crystal	symmetry	system	method	remark	result	experiment
Ru9Ir7 intermetallic	P3m1, no. 156	palladium at the ruthenium position (site 7 of 9), 11.1% Pd substitution	r²SCAN	-	density of electronic states g(E) within roughly 0.4 eV on either side of the Fermi level 0.941 states/eV per atom	-
Mo2CrMn3 intermetallic	R-3m, no. 166	neutral molybdenum antisite on the chromium site, cell size N_atoms = 24	HSE	-	density of electronic states g(E) within roughly 0.4 eV on either side of the Fermi level 0.809 states/eV per atom	-
magnesium lanthanum cobalt carbide (MgLa2CoC)	P4/mmm, no. 123	silicon at the carbon position, 1 out of 6	BEEF-vdW	-	density of electronic states g(E) within roughly 0.4 eV on either side of the Fermi level 0.757 states/eV per atom	-
scandium thallium boride (Sc3TlB)	Pm-3m, no. 221	neutral vacant scandium site, cell size N_atoms = 35	r2SCAN+SOC	-	density of electronic states g(E) within roughly 0.4 eV on either side of the Fermi level 0.822 states/eV per atom	-
La2Cu2Ga	P4/mbm	In substituting for Ga, 1 in 6	HSE12	-	density of electronic states g(E) within roughly 0.4 eV on either side of the Fermi level 0.539 states/eV per atom	-
Zr4AsSe5	C2/m, no. 12	-	optB86b-vdW	-	density of electronic states g(E) within roughly 0.4 eV on either side of the Fermi level 0.406 states/eV per atom	-
Ti3Cr2C2N3	R-3m	-	r²SCAN	-	density of electronic states g(E) within roughly 0.4 eV on either side of the Fermi level 0.242 states/eV per atom; degree of spin polarisation around E_F -12.42 %; largest on-site spin moment 2.346 μB	-
LaYGaAl intermetallic	F-43m, no. 216	neutral lanthanum antisite on the yttrium site, cell size N_atoms = 32	r2SCAN+SOC	-	density of electronic states g(E) within roughly 0.4 eV on either side of the Fermi level 0.439 states/eV per atom	-
RhAg3Zn4	P4/mmm	neutral Zn-on-Rh antisite, 32-atom cell	HSE	-	density of electronic states g(E) within roughly 0.4 eV on either side of the Fermi level 0.219 states/eV per atom	-
titanium cobalt germanide (TiCoGe)	Cmc21, no. 36	-	r2SCAN+rVV10	-	density of electronic states g(E) within roughly 0.4 eV on either side of the Fermi level 0.793 states/eV per atom	-
NpH3	P-3m1	neutral N interstitial, 48-atom cell	GGA-PBEsol	-	density of electronic states g(E) within roughly 0.4 eV on either side of the Fermi level 1.074 states/eV per atom; total spin magnetic moment of the cell 0.002 μB; largest on-site spin moment 2.732 μB	-
SrZn5 intermetallic	P6/mmm, no. 191	potassium at the strontium position, 1 out of 6	SOGGA	-	density of electronic states g(E) within roughly 0.4 eV on either side of the Fermi level 0.390 states/eV per atom	-
IrCo6Ni5	Cmmm	Pd substituting for Co (next to 4 Co, 2 Ir and 6 Ni), 1 in 18	r2SCAN+rVV10	-	density of electronic states g(E) within roughly 0.4 eV on either side of the Fermi level 0.851 states/eV per atom; degree of spin polarisation around E_F -62.77 %; total spin magnetic moment of the cell 46.35 μB; largest on-site spin moment 2.060 μB	-
niobium iron phosphide (NbFeP)	Pnma, no. 62	-	r²SCAN	-	density of electronic states g(E) within roughly 0.4 eV on either side of the Fermi level 0.423 states/eV per atom; G_VRH 150.9 GPa; Hill-averaged Young's modulus 380.5 GPa; VRH Poisson's ratio 0.261; polycrystalline P-wave velocity 7.677 km s⁻¹; transverse acoustic velocity v_T in polycrystalline form 4.367 km s⁻¹	-
Sr6AgIn intermetallic	C2/m, no. 12	neutral hydrogen in an interstitial position, cell size N_atoms = 32	r²SCAN	-	density of electronic states g(E) within roughly 0.4 eV on either side of the Fermi level 0.891 states/eV per atom	-
CrB-type ScSi	-	tungsten at the scandium position, 1 out of 14	r²SCAN	-	density of electronic states g(E) within roughly 0.4 eV on either side of the Fermi level 0.480 states/eV per atom	-
Hf2Ni3CuAl2 intermetallic	P3m1, no. 156	iron at the nickel position (next to 3 Al, 1 Cu, 4 Hf and 3 Ni), 8.33% Fe substitution	optB88-vdW	-	density of electronic states g(E) within roughly 0.4 eV on either side of the Fermi level 0.580 states/eV per atom	-
FeCo2NiB4	Pm	Al substituting for Fe, 1 in 4	r²SCAN	-	density of electronic states g(E) within roughly 0.4 eV on either side of the Fermi level 0.387 states/eV per atom	-
Ba2LaCo2TaO8	P4/mmm	-	r2SCAN+rVV10	-	density of electronic states g(E) within roughly 0.4 eV on either side of the Fermi level 0.127 states/eV per atom; degree of spin polarisation around E_F -37.52 %; largest on-site spin moment 2.410 μB	-
Rh3Ni intermetallic	I4/mmm, no. 139	neutral rhodium antisite on the nickel site, cell size N_atoms = 32	HSE	-	density of electronic states g(E) within roughly 0.4 eV on either side of the Fermi level 0.647 states/eV per atom; degree of spin polarisation around E_F -7.57 %; total spin magnetic moment of the cell 14.56 μB; largest on-site spin moment 1.393 μB	-
tetragonal spinel ZnV2O4	-	-	r2SCAN+D3(BJ)-ATM	not the ground state	density of electronic states g(E) within roughly 0.4 eV on either side of the Fermi level 0.508 states/eV per atom; degree of spin polarisation around E_F 99.66 %; largest on-site spin moment 1.638 μB	ordered moment = 0.65 μB (for V, 1.8 K, neutron powder diffraction)
titanium tantalum aluminum carbide (Ti3TaAl2C2)	P3m1, no. 156	boron at the carbon position (next to 6 Ti), 12.5% B substitution	r2SCAN+SOC	-	density of electronic states g(E) within roughly 0.4 eV on either side of the Fermi level 0.375 states/eV per atom	-
B20 NiSi	-	cobalt at the nickel position, 1 out of 16	r²SCAN	doubtful: the average over energy may be far from the value at the Fermi level itself, and can even change the other way	density of electronic states g(E) within roughly 0.4 eV on either side of the Fermi level 0.316 states/eV per atom	-
FeAl6 intermetallic	Cmcm, no. 63	antimony at the iron position, 1 out of 4	DFT-LDA	-	density of electronic states g(E) within roughly 0.4 eV on either side of the Fermi level 0.421 states/eV per atom	-
Cu2GeSTeSe	P1	-	HSE	-	density of electronic states g(E) within roughly 0.4 eV on either side of the Fermi level 0.157 states/eV per atom	-
TaWS2Te2	P3m1, no. 156	arsenic at the tellurium position (site 2 of 4), 1 out of 12	DFT-LDA	doubtful: the average over energy may be far from the value at the Fermi level itself, and can even change the other way	density of electronic states g(E) within roughly 0.4 eV on either side of the Fermi level 0.524 states/eV per atom	-
lanthanum copper iridium germanide (LaCuIrGe2)	I-4m2, no. 119	rhodium at the iridium position, 1 out of 5	HSE	-	density of electronic states g(E) within roughly 0.4 eV on either side of the Fermi level 0.473 states/eV per atom	-
yttrium gold aluminum silicide (Y3AuAl3Si2)	P31m, no. 157	-	r²SCAN	-	density of electronic states g(E) within roughly 0.4 eV on either side of the Fermi level 0.422 states/eV per atom	-
HfRh6Sn intermetallic	P4/mmm, no. 123	lead at the tin position, 1 out of 4	HSEsol	-	density of electronic states g(E) within roughly 0.4 eV on either side of the Fermi level 0.481 states/eV per atom	-
ordered W0.5Mo0.5Ge2	Cmmm, no. 65	neutral vacant tungsten site, cell size N_atoms = 36	r²SCAN	-	density of electronic states g(E) within roughly 0.4 eV on either side of the Fermi level 0.187 states/eV per atom	-
hafnium palladium antimonide (Hf6PdSb)	Pm-3, no. 200	-	LAK	-	density of electronic states g(E) within roughly 0.4 eV on either side of the Fermi level 0.861 states/eV per atom	-
VIr2Zn	P4/mmm	Cu substituting for Zn, 1 in 8	r2SCAN+SOC	-	density of electronic states g(E) within roughly 0.4 eV on either side of the Fermi level 0.740 states/eV per atom	-